DFT results

compound & space group & system & experiment & functional & remark & result \\
\hline
R-Nb2O5 & C2/m & -1% uniaxial strain along [100] & Nb2O5 (phase not stated): band gap 3.4 eV (n-type) & HSE06@PBE & - & computed E$_{g}$ 4.11 eV \\
monoclinic aluminum orthoniobate & C2/m, monoclinic & -3% (001) biaxial strain & - & GGA-PBE & - & minimum optical phonon frequency ω$_{min}$ at the Γ point (imaginary modes negative) 130.4 1/cm \\
WTa$_{2}$C$_{3}$ & C2/m, monoclinic & P = 5 GPa & - & PET-MAD-S 1.6 (machine-learned potential) & - & mean atomic volume 10.7 A^3/atom \\
SiO2 & P6222 & +1.5% biaxial strain in the (10-10) plane & unstrained SiO2 (P6222): volume 13.23 Å³/atom (diffraction) & MACE-MPA-0 (machine-learned potential) & - & mean atomic volume 14.2 A^3/atom \\
h-BN & P63/mmc & - & BN (hexagonal (h-BN), P63/mmc): smallest direct gap 6.45 eV (film, doped, 300 K, photocurrent excitation spectroscopy) & B3PW91 & - & computed smallest direct gap 5.218 eV \\
tungsten dinitride & P6$_{3}$/mmc, hexagonal & - & - & GGA-PBEsol & - & formation energy -0.73 eV/atom \\
MoWN$_{2}$ & P$\bar{3}$m1, trigonal & -1% (0001) biaxial strain & - & GGA-PBEsol & - & DOS within ~0.2 eV of E$_{F}$ 0.435 states/eV per atom; mean Fermi velocity ⟨v$_{F}$⟩ 7.490 10⁵ m/s; elastic strain energy 4.362 meV/atom; mean biaxial stress (tension positive) -7.480 GPa \\
CuCs$_{2}$F$_{6}$ & Fm$\bar{3}$m, cubic & -3% (001) biaxial strain & unstrained CuCs2F6 (Fm-3m): volume 19.41 Å³/atom (diffraction) & GGA-PBEsol & doubtful & mean atomic volume 19.0 A^3/atom \\